Computed values

WPt2Cu (#65) was studied in DFT-r2SCAN, where its lattice constant a equals 3.925 Å, its lattice constant b equals 3.930 Å, its lattice constant c equals 7.453 Å, its density equals 18.42 g/cm³, its mean distance to the nearest neighbour equals 2.690 Å and its mean distance from Cu to its 12 nearest neighbours equals 2.709 Å.
Within DFT-r2SCAN, MoTiSiGe3 (C2) is found to have a resistivity at 300 K of 54 μΩ cm.
Within DFT-PBEsol, Ag2HfWO6 (#148) is found to have a formation energy of -1.9 eV/atom.
Ga6N5As (#157) was studied in GFN1-xTB (tight binding), where its volume equals 14 Å³/atom.
NbMoN (P31m) was studied in DFT-r2SCAN, where its density of states within about 0.2 eV of the Fermi level equals 0.578 states/eV per atom.
Ca8N2P2TeSe (Amm2) was studied in DFT (LDA), where its hole mass (harmonic mean over directions) equals 0.286 m_e.
Within DFT-HSE06, Y2BiSbSe6 (#6) (on the lattice of Y2BiSbS6) is found to have a calculated band gap of 1.0 eV.
Within r2SCAN+rVV10, LiMn3S4F2 (#164) (-2% uniaxial strain along [11-20]) is found to have a lattice constant a of 3.402 Å, a lattice constant c of 15.92 Å, a density of 3.571 g/cm³, a mean distance to the nearest neighbour of 2.299 Å, a shortest distance from S to its first shell of neighbours of 2.336 Å and a longest distance from S to its first shell of neighbours of 2.574 Å.
BiSbO3 (Pna21) (+3% uniaxial strain along [100]) was studied in DFT-r2SCAN, where its volume equals 18 Å³/atom.
Within DFT-PBEsol, lanthanum orthoantimonate (#65) is found to have a lowest optical phonon at the zone centre (negative if imaginary) of 72.95 cm⁻¹.
Al6As5Sb (P-4m2) was studied in TASK (remark: doubtful), where its hole mass (harmonic mean over directions) equals 0.348 m_e.
Within DFT-PBEsol, BaAgGa (#129) is found to have a lowest optical phonon at the zone centre (negative if imaginary) of 52.12 cm⁻¹, a resistivity from phonons at 300 K (in the basal plane) of 45.77 μΩ cm, a resistivity from phonons at 300 K (along c) of 243.3 μΩ cm, an electron-phonon coupling constant λ of 0.683 and an electrons' mean free path at 300 K of 2.888 nm.
EuIr2Ge2 (#69) was studied in DFT-PBEsol, where its magnetic moment equals 1.4 μB/atom.
HfTi2C (#65) was studied in DFT-PBEsol, where its transverse speed of sound in a polycrystal equals 3.034 km/s and its elastic Debye temperature equals 406.4 K.
vacancy-ordered double perovskite cesium hexachloroplumbate(IV) (#225) (on the lattice of Cs2GeCl6) was studied in DFT-HSE06, where its mean distance to the nearest neighbour equals 2.788 Å and its mean distance from the Pb site to its 6 nearest neighbours equals 2.524 Å.
SrAg2PbS4 (#121) was studied in TM, where its density of states within about 0.2 eV of the Fermi level equals 0.565 states/eV per atom.
WInO4 (#14) (-3.6% uniaxial strain along [100], other dimensions held) was studied in rev-vdW-DF2, where its density of states within about 0.4 eV of the Fermi level equals 0.391 states/eV per atom.
Au10InSn (#12) was studied in DFT-PBEsol, where its density of states within about 0.4 eV of the Fermi level equals 0.307 states/eV per atom.
BaZn2GaGe (#119) (on the lattice of BaAu2GaGe) was studied in MS-PBEl, where its density of states within about 0.2 eV of the Fermi level equals 0.422 states/eV per atom.
Within SCAN+rVV10, Sc3GaAl2N6 (#156) (remark: doubtful) is found to have a hole mass (harmonic mean over directions) of 0.870 m_e.
Au4Ca4Bi3Sb (#215) was studied in DFT-HSE06, where its formation energy equals -0.8 eV/atom.
Within DFT (LDA), Sr4Au4BiSb3 (#215) is found to have a formation energy of -0.8 eV/atom.
ordered Cs0.5Rb2.5CO3F (#6) was studied in SevenNet-l3i5 (machine-learned potential), where its lowest optical phonon at the zone centre (negative if imaginary) equals -39.08 cm⁻¹.
Within PET-OMat-S (machine-learned potential), Pb3Ge5 (Amm2) (remark: doubtful: it relaxed to a cell whose proportions differ from the given one's by over 8%) is found to have a lowest optical phonon at the zone centre (negative if imaginary) of 15.42 cm⁻¹.
Within DFT (LDA), MoAlB4 (#191) is found to have a formation energy of -0.2 eV/atom.
Within PET-OMAD-S (machine-learned potential), ordered InAs0.8Sb0.2 (#160) is found to have an elastic constant C44 of 20.40 GPa, a Poisson's ratio (Hill average) of 0.297, a Vickers hardness (empirical estimate) of 3.474 GPa, a longitudinal speed of sound in a polycrystal of 3.770 km/s, a transverse speed of sound in a polycrystal of 2.026 km/s and an elastic Debye temperature of 218.0 K.
Within DD-r2SCANH, Na2LaBiS4 (#10) is found to have a calculated smallest direct gap of 3.321 eV.
MgAl2GeO6 (#146) was studied in B3PW91, where its calculated band gap equals 6.7 eV.
Al4GaAs5 (Imm2) was studied in GFN1-xTB (tight binding), where its lowest optical phonon at the zone centre (negative if imaginary) equals 53.44 cm⁻¹.
TiP-type zirconium monoarsenide (at 2.5 GPa) was studied in DFT-PBEsol, where its resistivity from phonons at 300 K (in the basal plane) equals 26.02 μΩ cm, its resistivity from phonons at 300 K (along c) equals 37.51 μΩ cm, its electron-phonon coupling constant λ equals 0.218 and its electrons' mean free path at 300 K equals 10.29 nm. Experiment gives ZrAs (P63/mmc) at ambient pressure a resistivity of 393 μΩ cm (powder, 300 K, four-lead).
Within HISS, ordered Ba2Mg0.5Zn0.5 (#123) (remark: without LO-TO splitting) is found to have a highest zone-center phonon of 160 cm-1.
CaLaIr (#156) was studied in DFT-HSE06, where its elastic Debye temperature equals 138.4 K.